First-principles data

- CaLaCu4 (Imm2, #44): hybrid DFT (HSE06) theoretical band gap 0.00 eV
- ordered Ge0.1Si0.9 (Imm2, #44): CAM-B3LYP theoretical band gap 4.00 eV
- Zr2Ga (I4/mcm, #140): HISS theoretical band gap 0.00 eV; vs measured: band gap 0 eV (C16, a metal, no gap)
- LaZrAu2Ge2 (P-3m1): DFT-PBEsol theoretical band gap 0.00 eV
- copper dialuminide (CuAl2) (Cmcm, #63), cell parameters taken from RhAl2: HSE12s theoretical band gap 0.00 eV; vs measured: unstrained CuAl2 (CuAl2 type, I4/mcm): band gap 0 eV (a metal, no gap)
- sphalerite zinc(II) selenide, under 2 GPa pressure: HLE16 theoretical band gap 2.75 eV; vs measured: ZnSe (cubic, F-43m) at ambient pressure: band gap 2.67 eV (300 K)
- BaAg2TiF8 (P2/m, #10), under 4 GPa pressure: DFT-PBEsol theoretical band gap 1.63 eV
- B5N2P2As (I-4m2, #119): DFT (r2SCAN) theoretical band gap 0.48 eV
- Ga4Al2As5Sb (P3m1, #156): hybrid DFT (HSE06) theoretical band gap 0.69 eV
- Ca2NI (P63/mmc), at 1 GPa: MVS theoretical band gap 2.95 eV
- VMo3 (Fm-3m, #225): rSCAN theoretical band gap 0.00 eV
- Mg2Cd4S3Se3 (P3m1): r2SCAN0 theoretical band gap 2.98 eV
- BaCd2Ge2 (I4/mmm, #139): hybrid DFT (HSE06) theoretical band gap 0.00 eV
- BaZnTe2O7 (Ama2, #40), under biaxial strain of -3% in the (001) plane, other dimensions fixed: AK13 theoretical band gap 2.64 eV
- Sc2InN3 (Cmcm, #63): HISS+SOC theoretical band gap 2.23 eV
- K2PdSe2 (Immm, #71): hybrid DFT (HSE06) theoretical band gap 1.69 eV
- Ga5AlP2As4 (R3, #146): SCAN+rVV10 theoretical band gap 1.17 eV
- HfNbBN (R3m, #160): PBEsol+DMFT theoretical band gap 0.00 eV
- Mn2PtSn (F-43m, #216): DFT-PBEsol (remark: not the ground state) theoretical band gap 0.00 eV
- CaMgAu2Si (I-4m2, #119), cell parameters taken from CaMgAu2Al: WC theoretical band gap 0.00 eV
- half-Heusler ZrPdSn, (111) plane strained biaxially by +1%: DFT (r2SCAN) theoretical band gap 0.47 eV
- K2CrH5 (P4/mmm, #123): mBEEF theoretical band gap 3.04 eV
- Ga4N3P (P-43m, #215): hybrid DFT (HSE06) theoretical band gap 0.71 eV
- Ag2ZnSiS2Te2 (C2, #5): revM11 theoretical band gap 6.06 eV
- Ta2Nb3Mn (R-3m, #166): hybrid DFT (HSE06) theoretical band gap 0.00 eV
- RbMgSb (P4/nmm), at 1 GPa: DD-PBE0 theoretical band gap 1.85 eV
- Rb2CdF2Br2 (I4/mmm, #139): DFT-PBEsol theoretical band gap 3.24 eV
- Pb4S6SeTe (R3m), on the lattice of Sn4S6SeTe: hybrid DFT (HSE06) theoretical band gap 0.00 eV
- SrSe3 (P-421m, #113), cell parameters taken from SrS3: hybrid DFT (HSE06) theoretical band gap 1.77 eV
- SrPdCd4 (F-43m, #216): HISS+SOC theoretical band gap 0.00 eV
- Sn6S2Se3Te (C2/m): optB88-vdW theoretical band gap 0.00 eV
- AlB2-type magnesium diboride: r2SCAN+D4 theoretical band gap 0.00 eV; vs measured: band gap 0 eV (a metal, no gap)